{"compound": "magnesium zinc oxide (MgZnO₂)", "space_group": "P4/mmm, no. 123", "system": "[110] axis strained uniaxially by -1%", "method": "HSE06", "computed smallest direct gap [eV]": 4.689, "lab value": "MgZnO2 (alloy, P63mc): band gap 4.5 eV (film)"}
{"compound": "Ga5BP6", "space_group": "Pmm2", "method": "PBEsol", "hole mass (harmonic mean over directions) [m_e]": 0.227, "shear modulus (Hill average) [GPa]": 60.09, "Young's modulus (Hill average) [GPa]": 148.3, "Poisson's ratio (Hill average)": 0.234, "Vickers hardness (empirical estimate) [GPa]": 9.074}
{"compound": "Hf₄PtRh intermetallic", "space_group": "P4/mmm, no. 123", "method": "PET-MAD-S 1.6 (machine-learned potential)", "bulk modulus [GPa]": 132}
{"compound": "TiHfCr4", "space_group": "F-43m", "method": "MACE-MPA-0 (machine-learned potential)", "longitudinal speed of sound in a polycrystal [km/s]": 5.281, "transverse speed of sound in a polycrystal [km/s]": 2.328, "elastic Debye temperature [K]": 322.2}